## NaAl$_{11}$O$_{17}$ [P6$_3$/mmc]
rVV10 results
K$_0$: 150 GPa
experimental value: bulk modulus = 150 GPa (beta alumina, ceramic, nominal composition)

## 3R-CuAlO$_2$
r2SCAN+D4 results
static dielectric constant: 9
experimental value: static permittivity = 5.5 (single crystal, along c, polarized infrared reflectance)

## phase II CsNO$_3$
BEEF-vdW results
calculated minimum direct band gap: 3.44 eV

## CdCl2-type MnCl$_2$
PBE+D3 results
remark: D3 may have made this false; in its own antiferromagnetic order
net spin moment: 0.0 μB/atom

## fluorite-type SrCl$_2$ [Fm$\bar{3}$m]
PBE0 results
electronic dielectric constant: 2.70
experimental value: electronic permittivity = 2.72 (fluorite)

## MnPSe3 [R-3]
revPBE+D3 results
remark: D3 may have made this false
calculated minimum direct band gap: 0.92 eV
experimental value: band gap = 2.5 eV

## half-Heusler HoNiSb
GGA-PBEsol results
remark: 4f levels left out
calculated bandgap energy: 0.3 eV
experimental value: band gap = 0.15 eV (thermal activation gap)

## CsLu$_7$Se$_{11}$ [Cmce], geometry from r2SCAN plus rVV10 nonlocal correlation
r2SCAN+rVV10 with independent particles and HSE06's gap, where absorption reaches 1 per μm results
remark: by direct transitions alone, 0.55 eV above the indirect gap
calculated optical gap E$_{opt}$: 2.80 eV

## ZnSO$_4$·7H$_2$O [P2$_1$2$_1$2$_1$]
vdW-DF2 results
stiffness matrix element C33: 33.3 GPa
stiffness matrix element C44: 11.1 GPa
stiffness matrix element C66: 17.3 GPa

## wurtzite BeO [P6$_3$mc], at the r2SCAN geometry
CAM-B3LYP results
calculated bandgap energy: 13.2 eV
experimental value: band gap = 10.59 eV (ground-state structure, not zinc-blende; at Γ)

## cubic Nb$_3$Sn
RPBE results
stiffness matrix element C33: 203 GPa
stiffness matrix element C44: 22.8 GPa
stiffness matrix element C66: 22.8 GPa
experimental value: C44 = 40.8 GPa (A15)

## K3GdF6 [P21/c]
GGA-PBE results
remark: without LO-TO splitting
highest-frequency Γ mode without LO–TO splitting: 437 cm⁻¹